Computed values

GLLB-SC gives ScAlN2 (space group P3m1) (-3.6% uniaxial strain along [11-20], other dimensions held) a hole mass (harmonic mean over directions) of 7.165 m_e. In experiments on InVO4 (Cmcm), the volume is 13.53 Å³/atom (diffraction). PBEsol predicts that indium orthovanadate (InVO4) (space group Cmmm) has a volume of 11.3 Å³ per atom. rSCAN gives TiIrCo2 (space group P4/mmm) (-1% biaxial strain in the (110) plane) a computed band gap of 0.00 eV. HSE06@PBE gives AlBN2 (space group P-3m1) (at 3 GPa) a computed band gap of 3.08 eV. WC predicts that InYO3 (space group P3m1) (remark: doubtful) has a hole mass (harmonic mean over directions) of 0.958 m_e. PBEsol predicts that ilmenite sodium bismuthate(V) (+1.8% shear strain between [11-20] and [1-100]) has a mean distance to the nearest neighbour of 2.157 Å, a shortest distance from Bi to its first shell of neighbours of 2.106 Å and a longest distance from Bi to its first shell of neighbours of 2.166 Å. PBEsol predicts that NiPt (space group Pm-3m) has a volume of 12.7 Å³ per atom. CHGNet 0.3.0 (machine-learned potential) gives a 2D sheet of V2MoReS8 (+4.5% uniaxial strain in its plane, at right angles to a shortest lattice vector) an energy relative to the unstrained cell of 7.160 meV/atom and a uniaxial stress, positive in tension of 1.249 N/m. LDA predicts that CoNi2Pd (space group Cmmm) has a density of states within about 0.2 eV of the Fermi level of 1.468 states/eV per atom, a mean Fermi velocity of 2.282 10⁵ m/s, a spin polarisation near the Fermi level of -77.81 % and a largest spin moment on one atom of 1.806 μB. PET-OMAD-S (machine-learned potential) gives TiGeSiO6 (space group P2) (-2% uniaxial strain along [010]) an energy relative to the unstrained cell of 1.137 meV/atom and a uniaxial stress, positive in tension of -1.075 GPa. Experiment gives RuSi (phase not stated) a formation enthalpy of -67 kJ/mol (298 K). r²SCAN predicts that ruthenium monosilicide (RuSi) (space group P6_3/mmc) (started as NiAs type) has a formation energy of -0.40 eV per atom. In experiments on TiTe2 (P-3m1), the volume is 26.76 Å³/atom (diffraction). LDA predicts that 1T-titanium(IV) telluride has a volume of 25.4 Å³ per atom. r²SCAN gives Au3Sn (space group P-6m2) a density of states within about 0.2 eV of the Fermi level of 0.299 states/eV per atom and a mean Fermi velocity of 12.04 10⁵ m/s. PBEsol predicts that a 2D sheet of In3GaS4 (+1% biaxial strain in its plane) has a mean electron effective mass of 0.23 electron masses. HSE06@PBE gives RuO4 (space group C2/c) (at 6 GPa) a computed band gap of 3.34 eV. r²SCAN gives GaAlN2 (space group R3m) a hole mass (harmonic mean over directions) of 0.530 m_e.